Calculated properties

HSE06 run on PbBi6O12 [P-1] finished: calculated min. direct gap = 1.50 eV, calculated band gap including spin-orbit coupling = 1.41 eV
HSE06 run on NaCu3Hf2O6 [C2/m] finished: calculated min. direct gap = 3.73 eV
HSE06 run on HgCd3As2I3 [Pbca] finished: calculated min. direct gap = 1.99 eV, calculated band gap including spin-orbit coupling = 1.96 eV, ρ = 6.08 g/cm3, formation energy ΔE_cp relative to the most competing phases = 8 meV/atom
r2SCAN+U run on K7Ba5Cu7O12 [C2/m] finished: calculated min. direct gap = 2.26 eV
HSE06 run on AlVO4 [C2/m] finished: calculated min. direct gap = 3.91 eV
HSE06 run on Gd3O3N [P-31m] finished: calculated min. direct gap = 1.87 eV
HSE06 run on CdTe2 [Pnnm] finished: calculated min. direct gap = 0.80 eV
HSE06 run on La2AgAuO6 [C2/m] finished: calculated min. direct gap = 2.17 eV
HSE06 run on Bi6SeO12 [R-3] finished: calculated min. direct gap = 3.25 eV, calculated band gap including spin-orbit coupling = 2.87 eV
HSE06 run on GaCrO3 [R3c] finished: calculated min. direct gap = 4.43 eV, calculated band gap including spin-orbit coupling = 4.43 eV
r2SCAN+rVV10 run on WMoTe2S2 [Pmc21] finished: calculated min. direct gap = 1.35 eV
HSE06 run on ZrO(SeO3) [Pnma] finished: calculated min. direct gap = 5.82 eV
HSE06 run on Ba2TiNb2WO12 [P1] finished: calculated min. direct gap = 4.44 eV, calculated band gap including spin-orbit coupling = 3.83 eV
HSE06 run on BP [P63/mmc] finished: calculated min. direct gap = 1.29 eV; vs measured: BP (F-43m): smallest direct gap 4.25 eV (film, photo- and electroreflectance)
HSE06 run on InGa5N6 [P-4m2] finished: calculated min. direct gap = 2.26 eV, ρ = 6.32 g/cm3, formation energy ΔE_cp relative to the most competing phases = 49 meV/atom
HSE06 run on InSbSi2Se6 [P-31c] finished: calculated min. direct gap = 1.22 eV